Task: estimate the the Hubbard-I limit (on PBEsol, with multiplets scaled to measurement) result for rhombohedral CaCeAlGeO6 [R3, rhombohedral].
Answer: valence of the f ion in the Hubbard-I limit 3 and energy cost of promoting an electron from the occupied bands into the f states within Hubbard-I 6.7 eV

Task: estimate the the Hubbard-I limit (on PBEsol, with multiplets scaled to measurement) result for rhombohedral GdB3O6 [R3, rhombohedral].
Answer: valence of the f ion in the Hubbard-I limit 3 and energy cost of promoting an electron from the occupied bands into the f states within Hubbard-I 7.4 eV

Task: estimate the the Hubbard-I limit (on PBEsol, with multiplets scaled to measurement) result for tetragonal Li2PrAlO4 [I-42m, tetragonal].
Answer: valence of the f ion in the Hubbard-I limit 3 and energy cost of promoting an electron from the occupied bands into the f states within Hubbard-I 5.6 eV

Q: What does the Hubbard-I limit (on PBEsol, with multiplets scaled to measurement) give for CsDySe2 [R-3m]?
A: The valence of the f ion in the Hubbard-I limit is 3 and the energy cost of promoting an electron from the occupied bands into the f states within Hubbard-I is 3.5 eV.

Task: estimate the the Hubbard-I limit (on PBEsol, with multiplets scaled to measurement) result for rhombohedral CeYSb2 [R-3m, rhombohedral].
Answer: valence of the f ion in the Hubbard-I limit 3 and energy cost of promoting an electron from the occupied bands into the f states within Hubbard-I 4.0 eV

Q: What does the Hubbard-I limit (on PBEsol, with multiplets scaled to measurement) give for orthorhombic EuMn2AsN [Cmcm, orthorhombic]?
A: The valence of the f ion in the Hubbard-I limit is 2.

Task: estimate the the Hubbard-I limit (on PBEsol, with multiplets scaled to measurement) result for Pr2Ru3Ge5 [P4/mnc].
Answer: valence of the f ion in the Hubbard-I limit 3 and energy cost of promoting an electron from the occupied bands into the f states within Hubbard-I 2.7 eV